Simulation summary

Task: estimate the PBEsol result for intermetallic NbCoNiAl (F-43m) (pressurized to 6 GPa).
Answer: V/N 12.5 Å³/atom

Q: What does PBEsol give for Li6Ag2B (lithium silver boride) (Fm-3m)?
A: The V/N is 15.1 Å³/atom.

Q: What does PBEsol give for Cd3Zn3S2Se4 (P3m1)?
A: The V/N is 24.0 Å³/atom.

Task: estimate the HSE06 result for Cs2Li3At5 (C2/m) (+1.2% biaxial strain in the (100) plane).
Answer: V/N 43.6 Å³/atom

Task: estimate the Stillinger-Weber (force field) result for ordered Cd0.25Zn0.75S (P-4m2).
Answer: V/N 21.0 Å³/atom

Q: What does HSE12s give for intermetallic TaNi2Ga (Fm-3m)?
A: The V/N is 12.9 Å³/atom.
In experiments on it, the volume is 13.05 Å³/atom (diffraction).

Task: estimate the PET-OMat-S (machine-learned potential) result for YTiHfIr2 (I-4m2).
Answer: V/N 20.7 Å³/atom

Task: estimate the WC result for TiRu3 (Pm-3m).
Answer: V/N 14.0 Å³/atom

Task: estimate the r2SCAN result for SrCaCdS3 (strontium calcium cadmium sulfide) (C2/c).
Answer: V/N 23.6 Å³/atom

Q: What does PBEsol give for ordered In0.25Al0.75As0.5Sb0.5 (R3m) (pressurized to 6 GPa)?
A: The V/N is 25.0 Å³/atom.

Task: estimate the r2SCAN result for LaOBr (P4/nmm) (pressurized to 0.5 GPa).
Answer: V/N 21.5 Å³/atom
In experiments on LaOBr (P4/nmm) at ambient pressure, the volume is 21.07 Å³/atom (diffraction).

Q: What does r2SCAN give for ScCu4Zn (F-43m)?
A: The V/N is 13.5 Å³/atom.

Task: estimate the rev-vdW-DF2 result for BaNa2Mg (Fm-3m).
Answer: V/N 37.9 Å³/atom

Q: What does MACE-MPA-0 (machine-learned potential) give for ordered ZrIn0.5Al0.5 (I-4m2)?
A: The V/N is 20.7 Å³/atom.

Q: What does PBEsol give for KIn2TaSe4 (potassium indium tantalum selenide) (I-42m)?
A: The V/N is 29.3 Å³/atom.

Task: estimate the PBEsol result for Mg2CdZnSe4 (Cm).
Answer: V/N 25.7 Å³/atom